Simulation summary

Task: estimate the DFT (r2SCAN) result for La₄Cu₂N (I4/mmm, No. 139).
Answer: cell volume per atom 26 Å³/atom

Q: What does r2SCAN+rVV10 give for LaP (P63/mmc)?
A: The cell volume per atom is 27 Å³/atom.
Measurements on LaP (Fm-3m) find a volume of 27.34 Å³/atom (diffraction).

Task: estimate the DFT (r2SCAN) result for Ti₃Fe₂In (P4/mmm, No. 123).
Answer: cell volume per atom 15 Å³/atom

Q: What does DFT (r2SCAN) give for Cu₂FeSe₄ (Imma, No. 74)?
A: The cell volume per atom is 20 Å³/atom.

Q: What does DFT (r2SCAN) give for Rh₂Pd₂Pt (Cmcm, No. 63)?
A: The cell volume per atom is 15 Å³/atom.

Task: estimate the DFT (r2SCAN) result for Ca5Au6In (Immm).
Answer: cell volume per atom 23 Å³/atom

Q: What does r2SCAN+rVV10 give for K₂In₂SnSe₆ (C2/m, No. 12)?
A: The cell volume per atom is 29 Å³/atom.

Task: estimate the DFT (r2SCAN) result for BiSnF5 (Cm).
Answer: cell volume per atom 16 Å³/atom

Q: What does DFT (r2SCAN) give for ScRuPtGa (F-43m, No. 216)?
A: The cell volume per atom is 15 Å³/atom.

Q: What does r2SCAN+rVV10 give for KAmSe₂ (R-3m, No. 166)?
A: The cell volume per atom is 30 Å³/atom.

Task: estimate the DFT (r2SCAN) result for LaMgPt₄Al₂ (R-3m, No. 166).
Answer: cell volume per atom 18 Å³/atom

Task: estimate the DFT (r2SCAN) result for AgV2F11 (I4/mcm).
Answer: cell volume per atom 14 Å³/atom

Task: estimate the DFT (r2SCAN) result for Mn₂RhPt (P4/mmm, No. 123).
Answer: cell volume per atom 14 Å³/atom

Task: estimate the DFT (r2SCAN) result for MgAg₆Zn₆ (Immm, No. 71).
Answer: cell volume per atom 16 Å³/atom

Task: estimate the r2SCAN+rVV10 result for Cs2KScAs2 (Ibam).
Answer: cell volume per atom 36 Å³/atom

Task: estimate the DFT (r2SCAN) result for Sr₂La₂MgTi₃O₁₂ (P2₁/c, No. 14).
Answer: cell volume per atom 12 Å³/atom

Q: What does DFT (r2SCAN) give for La2Rh3Sn5 (Cmc21)?
A: The cell volume per atom is 22 Å³/atom.
When La2Rh3Sn5 (Ibam) is measured, the volume is 22.12 Å³/atom (diffraction).

Q: What does r2SCAN+rVV10 give for C18H14N2 (Pc)?
A: The cell volume per atom is 10 Å³/atom.

Task: estimate the DFT (r2SCAN) result for Nb₂RuSi₂ (P4/mbm, No. 127).
Answer: cell volume per atom 15 Å³/atom

Task: estimate the DFT (r2SCAN) result for LiBaSmS3 (Pnma).
Answer: cell volume per atom 25 Å³/atom

Task: estimate the r2SCAN+rVV10 result for NbOI₂Cl (C2, No. 5).
Answer: cell volume per atom 29 Å³/atom

Q: What does r2SCAN+rVV10 give for CsHgRuCl₆ (P312, No. 149)?
A: The cell volume per atom is 32 Å³/atom.

Q: What does r2SCAN+rVV10 give for CsAgTiCl₆ (P312, No. 149)?
A: The cell volume per atom is 32 Å³/atom.

Q: What does r2SCAN+rVV10 give for Tl₅SbS₆ (C2/m, No. 12)?
A: The cell volume per atom is 25 Å³/atom.

Task: estimate the DFT (r2SCAN) result for Ca₃Ag₂In₉ (Immm, No. 71).
Answer: cell volume per atom 25 Å³/atom

Q: What does DFT (r2SCAN) give for Nb₄Cr₅MnFe₂ (Amm2, No. 38)?
A: The cell volume per atom is 14 Å³/atom.

Task: estimate the DFT (r2SCAN) result for NaEuPt₂P₂ (P6₃/mmc, No. 194).
Answer: cell volume per atom 20 Å³/atom

Q: What does DFT (r2SCAN) give for CaSn₄ (Imma, No. 74)?
A: The cell volume per atom is 27 Å³/atom.

Q: What does DFT (r2SCAN) give for Ba₃YTc₂O₉ (P6₃/mmc, No. 194)?
A: The cell volume per atom is 15 Å³/atom.

Task: estimate the r2SCAN+rVV10 result for Cs₂RbSb₂Cl₉ (P-3m1, No. 164).
Answer: cell volume per atom 32 Å³/atom

Q: What does DFT (r2SCAN) give for La₃Rh₂IrSn₃ (P-62m, No. 189)?
A: The cell volume per atom is 23 Å³/atom.

Task: estimate the DFT (r2SCAN) result for Hf₂PtAu (P2₁/m, No. 11).
Answer: cell volume per atom 19 Å³/atom